Ti2Si in I4/mcm by DFT (r2SCAN) => mean atomic volume 15.4 Å³/atom
La2Cu in I4/mmm by DFT (r2SCAN) => formation energy per atom -0.06 eV/atom
Ba3Mg in Pm-3m by DFT (r2SCAN) => mean atomic volume 51.0 Å³/atom
LaF3 in R-3c by DFT (r2SCAN) => high-frequency dielectric constant 2.76
KZnBe3F9 in P-6c2 by DFT (r2SCAN) => mean atomic volume 12.8 Å³/atom [experimental value: volume = 12.90 Å³/atom (diffraction)]
Tl2MgF4 in I4/mmm by DFT (r2SCAN) => ε_∞ (r2SCAN) 3.39
LiCePO in P4/nmm, temperature: 300 by Boltzmann equation in PET-OMat, on a structure that the potential relaxed and DFT didn't => mean lattice thermal conductivity κ_L at room temperature (BTE, machine learning potential) 7.79 W/(m·K), phonon thermal conductivity in the direction of highest conductivity at room temperature from Boltzmann transport calculations with an ML potential 10.36 W/(m·K), lattice contribution to the thermal conductivity at room temperature, minimized over direction (Boltzmann equation, ML interatomic potential) 2.65 W/(m·K), ratio of largest to smallest principal lattice thermal conductivity at room temperature from the phonon Boltzmann equation with a machine-learnt potential 3.91, average isotopically pure lattice thermal conductivity at room temperature (BTE, machine-learning potential) 8.14 W/(m·K), average phonon linewidth-to-frequency ratio at room temperature from the Boltzmann transport equation with a machine-learned interatomic potential 1.5 %
LiBeN in P63/mmc by r2SCAN+rVV10 => mean atomic volume 7.7 Å³/atom [experimental value: LiBeN (P21/c): volume = 8.58 Å³/atom (diffraction)]
Li4Ta2O5 in Pmma by an independent-particle absorption spectrum (r2SCAN+rVV10, shifted to HSE06's gap) => birefringence at a wavelength of 589 nm 1.105, index of refraction n for 589 nm light 2.75, theoretical optical absorption edge minus bandgap 0.05 eV
MgHfN2 in I41/amd by r2SCAN+rVV10 => theoretical density 8.65 g cm⁻³, energy relative to competing phases -158 meV atom⁻¹, cohesive energy of the solid 6.27 eV/atom
YZrN2 in I4_1/amd by anisotropic Eliashberg theory in PBEsol => critical temperature within the anisotropic Migdal–Eliashberg formalism 3.9 K
ThVN3 in R3c by hybrid DFT (HSE06) => theoretical band-gap energy 2.01 eV